First-principles data

With HSE06, we obtain for a neutral Al-site vacancy (next to 4 As) in Al5As3Se3 (Pm, no. 6) (33-atom cell) (remark: doubtful: the moment doesn't fit the electron count, so bands are partly filled on this k-mesh) a calculated maximum gap around the Fermi energy of 1.349 eV, a calculated gap between the highest occupied and lowest unoccupied levels of 0.000 eV, a net μ_spin per cell of 2 μB and a largest atomic spin magnetic moment of 0.294 μB.
Calculations on O-site H (4-fold site) in bridgmanite (MgSiO3) (Pnma, no. 62) (1 in 24) with HSE06 yield a calculated maximum gap around the Fermi energy of 5.010 eV, a calculated gap between the highest occupied and lowest unoccupied levels of 1.733 eV, a net μ_spin per cell of 1 μB and a largest atomic spin magnetic moment of 0.117 μB. In the lab, undoped MgSiO3 (enstatite, Pbca) shows a band gap of 8.8 eV (300 K, normal-incidence specular reflectance).
With HSE06, we obtain for Al-site Sn (site 1 of 2) in Al3Ga2N5 (I-4m2, no. 119) (1 in 15) a calculated maximum gap around the Fermi energy of 3.657 eV and a calculated gap between the highest occupied and lowest unoccupied levels of 0.000 eV. When Al3Ga2N5 (alloy, P63mc) is measured, the band gap is 5.0 eV (film, 10 K, band-edge photoluminescence peak).
With HSE06, we obtain for F-site S (next to 1 Bi and 1 Zn) in Bi2ZnF8 (C2/m, no. 12) (1 in 32) a calculated maximum gap around the Fermi energy of 2.598 eV, a calculated gap between the highest occupied and lowest unoccupied levels of 2.598 eV, a net μ_spin per cell of 1 μB and a largest atomic spin magnetic moment of 0.665 μB.